First-principles data

[r2SCAN+rVV10 with HSE06 band edges] YCuO2(11-20) [P63/mmc] on GaN(111)A [F-43m]: valence offset (film less substrate) = 0.513 eV, conduction offset (film less substrate) = 1.44 eV
[HSE06 with spin–orbit coupling] GaAs0.6875Sb0.3125/GaAs0.875Sb0.125 heterojunction, (001) orientation, at the in-plane lattice constant of AlAs0.875Sb0.125: electron barrier from the first layer into the second = -0.126 eV, hole barrier from the first layer into the second = 0.221 eV, computed first layer's gap = 0.862 eV, computed second layer's gap = 0.956 eV
[r2SCAN+rVV10] I4/mmm HfH2(101) on P-3m1 HfTe2(0001): work of separation = 0.717 J/m², shortest distance across = 2.68 Å, contact potential = -1.02 eV
[r2SCAN+rVV10] Pm-3n V3Sn(100) on Pm-3m Ni3Ge(100): work of separation = 5.00 J/m², shortest distance across = 2.19 Å, contact potential = -1.34 eV
[r2SCAN+rVV10 with HSE06 band edges] PtSTe/WTe2 bilayer (remark: this method failed a lab check: barrier for holes): hole barrier from the lower sheet into the upper = 0.240 eV
[r2SCAN+rVV10 with HSE06 band edges] P4/mmm CoPt(001) on I4/mmm BaO2(001) (remark: this method failed a lab check: a barrier's change between two metals on one substrate): electron barrier = 3.12 eV, hole barrier = 0.734 eV
[r2SCAN+rVV10] Sb(0001) contact to PdS2 monolayer: unrelaxed work of separation = 0.337 J/m², spacing = 2.85 Å, work function of the contact = 4.41 eV, change of vacuum level on adding the sheet = 0.107 eV
[r2SCAN+rVV10] R-3 CaSnO3(0001) on P4/nmm CaHI(001): work of separation = 0.271 J/m², shortest distance across = 3.33 Å, interface dipole = -0.313 eV
[r2SCAN+rVV10 with HSE06 band edges] monolayer GaS on CoSi2(111) (remark: this method failed a lab check: a barrier's change between two contacts, against spectra): electron barrier = 1.57 eV, hole barrier = 1.71 eV
[HSE06 with spin–orbit coupling] In0.0625Al0.1875Ga0.75N/Al0.0625Ga0.9375N heterojunction, (0001) orientation, at the in-plane lattice constant of GaN: electron barrier from the first layer into the second = 0.0346 eV, computed first layer's gap = 3.31 eV, computed second layer's gap = 3.35 eV
[r2SCAN+rVV10] In(101) [I4/mmm] deposited on C(0001) [P63/mmc], coincidence cell 2: work of separation = 0.345 J/m², shortest distance across = 3.61 Å, contact potential = -0.333 eV
[r²SCAN] α-Ta2C in P-3m1: energy of formation = -0.70 eV per atom [lab value: formation enthalpy -0.6924 eV/atom (powder, 298 K, torsion-effusion CO equilibrium pressures at 1740-1900 K)]